Computed values

Compound  Space group  System  Method  Remark  Result  lab value
rock-salt RbI  #225  -  PBEsol  -  Hill shear modulus 5.30 GPa; Young's modulus E in the Hill approximation 13.72 GPa; second-order elastic constant C11 27.43 GPa; second-order elastic constant C12 2.93 GPa; second-order elastic constant C44 2.78 GPa; ν (Hill average) 0.294  shear modulus 5.03 GPa, Young's modulus 13 GPa (polycrystal, 298 K), C11 25.6 GPa (rock-salt, single crystal, 300 K), C12 3.7 GPa (NaCl structure, single crystal, 298 K, adiabatic, ultrasonic), C44 2.87 GPa (single crystal, 300 K), Poisson's ratio 0.298 (rock salt, 300 K, Hill average of measured single-crystal constants, ultrasonic pulse)
wurtzite ZnO  #186  (0001) plane strained biaxially by -0.8%  PET-MAD-S 1.6 (machine-learned potential)  -  average lattice thermal conductivity at room temperature 55.88 W/mK; lattice thermal conductivity perpendicular to the c axis at room temperature 50.74 W/mK; c-axis component of the lattice thermal conductivity tensor at room temperature 66.14 W/mK; average lattice thermal conductivity of the isotopically pure crystal at room temperature 63.05 W/mK  unstrained ZnO (P63mc): thermal conductivity 60 W/(m K) (ceramic, 298 K, 0.5% porosity), thermal conductivity 42 W/(m K) (in the basal plane, 295 K, time-domain thermoreflectance), thermal conductivity 54 W/(m K) (single crystal, along c, 300 K)
cubic NiTiSi  #216  +2.4% strain applied along the [001] axis  HSE06  -  calculated band gap 1.0 eV  -
YBi2O4F  P4/mmm  -  PBEsol  -  electron effective mass 0.25 m_e  -
double perovskite WMgBa2O6  #225  under 10 GPa pressure  LDA  -  calculated E_g (direct) 2.968 eV  -
tetragonal WCaO4  #88  -  PBEsol  without LO-TO splitting  top zone-centre optical mode 903 cm^-1  highest zone-centre phonon 911 cm⁻¹ (room-temperature Raman scattering)
cubic BaS  #225  in the SrS lattice  PBE  -  incompressibility 86 GPa  unstrained BaS (6-coordinated): bulk modulus 55.1 GPa
NaCl-type SrTe  -  -  PBEsol  -  incompressibility 36 GPa  bulk modulus 40 GPa (powder, high-pressure X-ray diffraction)